Formula, Symmetry, Case, Functional, Bulk modulus B [GPa], experiment
Ga2BeNi3, "P4/mmm, No. 123", -, r²SCAN, 183, -
Hf2Al4C5, R-3m, -, r²SCAN, 198, -
Hf3KTe6, "P-31m, No. 162", -, r2SCAN+rVV10, 22, -
BaLiPO4, "I-4, No. 82", -, r²SCAN, 69, -
MoGeSi, "Pnma, No. 62", -, r²SCAN, 188, -
PtSrP, "P63/mmc, No. 194", -, r²SCAN, 93, -
perovskite TaKO3, -, -, GGA-PBE, 188, bulk modulus = 230 GPa
MoTiC2, "P63/mmc, No. 194", -, r²SCAN, 297, -
gamma-In2Se3, -, -, r²SCAN, 24, "bulk modulus = 28.2 GPa (powder, synchrotron X-ray diffraction to 3 GPa)"
V7O3, "C2/m, No. 12", -, r²SCAN, 165, -
HoB2, P6/mmm, -, GGA-PBE, 170, -
orthorhombic SiP2, Pbam, -, r2SCAN+rVV10, 26, SiP2 (phase not stated): bulk modulus = 128.4 GPa (298 K)
Ga2Y, "P6/mmm, No. 191", -, r²SCAN, 82, -
NbTaLi2O4, "P-6m2, No. 187", -, r²SCAN, 171, -
Mn2CsP2, "I4/mmm, No. 139", -, r2SCAN+rVV10, 34, -
Rh3Ti, "P63/mmc, No. 194", -, GGA-PBE, 229, -
VCaNaO4, "Cmcm, No. 63", -, r²SCAN, 80, -
Na2B3O, Cmcm, -, r2SCAN+rVV10, 77, -
HgZrAs2, "P-4m2, No. 115", -, r²SCAN, 61, -
RhIr3GeSi3, Pm, no spin, r²SCAN, 212, -
V7Ta5B8, "Amm2, No. 38", -, r²SCAN, 271, -
Au2La, "P-62m, No. 189", without spin polarization, r²SCAN, 88, -
NaBF4, Pmn21, -, r²SCAN, 24, -
GaInO3, "Pnma, No. 62", without spin polarization, GGA-PBE, 170, -